Computed values

r2SCAN run on ordered HgS0.25Se0.75 [C2/m, monoclinic] finished: density = 9.612 g/cm^3, average nearest-neighbor distance ⟨dNN⟩ = 2.811 Å, a-axis lattice constant = 13.37 Å, lattice constant b = 4.018 Å, c-axis length = 6.993 Å, lattice angle β of the conventional cell = 99.73 °
rev-vdW-DF2 run on SnPbTe2 [Amm2, orthorhombic] finished: formation energy per atom = -0.31 eV per atom
PBEsol run on BiNaCs2 [P63/mmc, hexagonal] finished: formation energy per atom = -0.41 eV per atom
r2SCAN run on pyrochlore Sn2La2O7, +2.25% shear strain between [001] and [110] finished: elastic strain energy = 2.031 meV per atom, shear stress τ = 2.055 GPa
HSE06 run on Sr2ZrPt3Sb4 [P-4m2] finished: density of states N(E) averaged over approximately EF ± 0.2 eV = 0.365 states/eV per atom
HSE06 run on NiPtGeSi [P4mm, tetragonal] (remark: doubtful: it includes the strain energy of another functional's geometry) finished: formation energy per atom = -0.42 eV per atom
HSE06 run on Sr2InBi5 [Cmmm] finished: density of states N(E) averaged over approximately EF ± 0.2 eV = 0.420 states/eV per atom, total energy with respect to the I4/mmm structure = 5.88 meV per atom
v2-sregTM run on ordered In0.2Al0.8Sb0.8As0.2 [I-4, tetragonal] finished: calculated energy gap = 1.37 eV
rVV10 run on GaAuF5 [P4/n, tetragonal] (remark: without LO-TO splitting) finished: ω_max(Γ) = 564 cm^-1
optPBE-vdW run on Al3Rh2Ru [P4/mmm, tetragonal] (remark: doubtful) finished: density of states N(E) averaged over approximately EF ± 0.2 eV = 0.293 states/eV per atom
PBEsol run on RhHfP [Pnma, orthorhombic] finished: density of states N(E) averaged over approximately EF ± 0.4 eV = 0.225 states/eV per atom, modulus of rigidity (Hill average) = 115.6 GPa, polycrystalline Young's modulus (Hill) = 296.5 GPa, Poisson's ratio (Hill) = 0.282, longitudinal sound velocity vl (polycrystalline) = 5.688 km/s, polycrystalline transverse sound velocity = 3.133 km/s
PET-MAD-S 1.6 (machine-learned potential) run on AlB3N2P2 [Pmm2, orthorhombic] finished: bulk modulus B = 137 GPa
GAM run on FeRhSr2Si2 [P-4m2, tetragonal] finished: cell volume per atom = 23.9 Å^3/atom
r2SCAN+rVV10 run on coronene (C24H12) finished: calculated Eg (direct) = 2.649 eV [measured: C24H12 (P21/c): optical gap = 2.8 eV (film, 100 nm, electron energy-loss spectroscopy)]
PBEsol+DMFT run on AlCoFe [I4mm, tetragonal], on the lattice of FeCoGa finished: calculated energy gap = 0.00 eV
HSE06 run on HfTi2Fe3Rh3Ga3 [Imm2] finished: formation energy per atom = -0.57 eV per atom
HSE06 run on ordered Mg0.5Zn0.5O [P3m1, trigonal], +3% uniaxial strain along [11-20], other dimensions held finished: calculated energy gap = 3.38 eV [measured: Mg0.5Zn0.5O (alloy, P63mc): band gap = 4.5 eV (film)]
PBEsol run on AlHf2O5 [Cmcm, orthorhombic], on the lattice of Ti2AlO5 finished: density of states N(E) averaged over approximately EF ± 0.4 eV = 0.135 states/eV per atom
PET-OMat-S (machine-learned potential) run on ordered CdS0.25Se0.5Te0.25 [I-42m, tetragonal] (remark: without LO-TO splitting) finished: ω_max(Γ) = 244 cm^-1
HSE06 run on ordered ZnS0.25Se0.75 [Pmn21, orthorhombic] finished: calculated energy gap = 2.69 eV
r2SCAN run on Mg4Pd2GaAl [P-6m2] finished: cell volume per atom = 17.9 Å^3/atom
BEEF-vdW run on C13H17I2N5O2Pt [P-1, triclinic] finished: electron effective mass = 4.20 m₀
rVV10 run on C2CuN2Se2 [C2/m, monoclinic], at 2 GPa finished: cell volume per atom = 16.9 Å^3/atom
r2SCAN run on ZnSb2O6 [C2/m, monoclinic] (remark: doubtful) finished: orientationally averaged effective hole mass (harmonic average) = 1.484 m₀
r2SCAN run on PbTlI3 [Cmcm, orthorhombic], +1.2% biaxial strain in the (001) plane (remark: doubtful) finished: orientationally averaged effective hole mass (harmonic average) = 0.785 m₀
HSE06 run on Sb2InSn [P4/mmm, tetragonal] finished: bulk modulus B = 57 GPa
r2SCAN+rVV10+SOC run on CCl3F3Pb [C2/m, monoclinic] finished: orientationally averaged effective hole mass (harmonic average) = 3.071 m₀
PBEsol run on RhFe7Re4Si4 [P-43m, cubic] finished: density = 11.72 g/cm^3, average nearest-neighbor distance ⟨dNN⟩ = 2.450 Å, a-axis lattice constant = 5.763 Å, average Re-site bond length (14 nearest neighbors) = 2.663 Å
vdW-DF2 run on NaBaCoH6 [F-43m], +1.12% shear strain between [110] and [001] finished: calculated Eg (direct) = 1.953 eV
PBEsol run on RhTiLiGe [F-43m, cubic], on the lattice of LiHfRhGe finished: electron effective mass = 0.85 m₀
r2SCAN run on Fe2Gd2O3Se2 [I4/mmm, tetragonal] finished: formation energy per atom = -2.20 eV per atom
PET-OMat-S (machine-learned potential) run on TaP [P-6m2] finished: modulus of rigidity (Hill average) = 126.6 GPa, polycrystalline Young's modulus (Hill) = 313.0 GPa, total energy with respect to the I41md structure = 3.73 meV per atom, Poisson's ratio (Hill) = 0.236, longitudinal sound velocity vl (polycrystalline) = 5.760 km/s, polycrystalline transverse sound velocity = 3.387 km/s